1. trigonal In2GaN3 in P-3m1: GGA-PBEsol crystal density 8.249 g/cm3, ⟨dNN⟩ 2.231 angstrom, lattice constant a 3.184 angstrom, c lattice constant 7.827 angstrom, ⟨d⟩ from the Ga site to its 6 NNs 2.175 angstrom
2. hexagonal Y2O2S: GGA-PBEsol calculated minimum direct band gap 3.240 eV
3. trigonal NiCuSn in P3m1: GGA-PBEsol (remark: without LO-TO splitting) highest optical phonon frequency at Γ 229 cm-1
4. trigonal GaBP2 in P3m1: r2SCAN meta-GGA calculated minimum direct band gap 1.320 eV
5. SiTiC in Cmmm: PET-MAD-S 1.6 (machine-learned potential) atomic volume 11.7 Å³/atom
6. Nb2CAs in P63/mmc, on the lattice of Nb2CSn: GGA-PBEsol ⟨dNN⟩ 2.399 angstrom, ⟨d⟩ from the As site to its 12 NNs 3.062 angstrom
7. tetragonal MoTaW2 in P4mm, with the lattice vectors of TiTaW2: GGA-PBEsol (remark: doubtful) bulk resistivity at room temperature 4.2 micro-ohm cm
8. NaP3 in R-3m: PET-OMat-S (machine-learned potential) (remark: doubtful: it relaxed to a cell whose proportions differ from the given one's by over 8%) formation energy per atom 0.22 eV per atom
9. orthorhombic HfTi3N2 in Amm2: r2SCAN meta-GGA atomic volume 13.1 Å³/atom
10. cristobalite-type BPO4 in I-4, at 4.5 GPa: GGA-PBEsol ΔV/V0 -7.384 %
11. tetragonal TiNbC2 in P4/mmm: r2SCAN meta-GGA formation energy per atom -0.90 eV per atom
12. cubic CsLi3F4 in Pm-3m: GGA-PBE electron effective mass m* 0.63 mₑ
13. trigonal K2PtC2 in P-3m1: PET-OMAD-S (machine-learned potential) elastic constant C44 5.98 GPa, VRH Poisson's ratio 0.303
14. tetragonal AuInBi in P4/nmm: GGA-PBEsol (remark: without LO-TO splitting) highest optical phonon frequency at Γ 130 cm-1
15. tetragonal La2O2Te in I4/mmm, +3% (001) biaxial strain: GGA-PBEsol (remark: without LO-TO splitting) highest optical phonon frequency at Γ 383 cm-1
16. B2 AuMg in Pm-3m: AM05 calculated band gap Eg 0.00 eV
17. cubic ScZn in Fd-3m: GGA-PBEsol atomic volume 17.9 Å³/atom [measured: ScZn (Pm-3m): volume 18.80 Å³/atom (diffraction)]
18. L21 ScCu2In: GGA-PBEsol D(E) averaged from about 0.2 eV below to about 0.2 eV above EF 0.366 states/eV per atom, average band velocity magnitude at EF 5.971 10⁵ m/s, Voigt–Reuss–Hill shear modulus 52.31 GPa, polycrystalline Young's modulus (Hill) 136.2 GPa, elastic constant C11 150.6 GPa, elastic constant C12 96.46 GPa
19. rock-salt ScS: PET-MAD-S 1.6 (machine-learned potential) (remark: without LO-TO splitting) highest optical phonon frequency at Γ 324 cm-1
20. tetragonal In2AlNAs2 in I-4m2: SCAN (remark: doubtful: it includes the strain energy of another functional's geometry) formation energy per atom -0.20 eV per atom
21. rock-salt LiF, under 1.5 GPa pressure: HSE06@PBE calculated band gap Eg 11.55 eV [measured: LiF (Fm-3m) at ambient pressure: band gap 13.6 eV (direct, at zone centre)]
22. tetragonal ScAl2N3 in I-4m2: DFT-LDA atomic volume 11.3 Å³/atom
23. W3Re2 in R-3m: GGA-PBEsol bulk resistivity at room temperature 14.4 micro-ohm cm
24. alpha-GeTe in R3m, under 3 GPa pressure: r2SCAN meta-GGA lattice constant a 4.129 angstrom, c lattice constant 10.50 angstrom, crystal density 6.436 g/cm3, ⟨dNN⟩ 2.799 angstrom, d_min(Ge–first shell) 2.799 angstrom, distance from germanium to the furthest atom in its first coordination sphere 3.132 angstrom [measured: GeTe (R3m) at ambient pressure: density 6.14 g/cm³; GeTe (rhombohedral, R3m) at ambient pressure: a = 4.156, c = 10.663 Å (hexagonal axes)]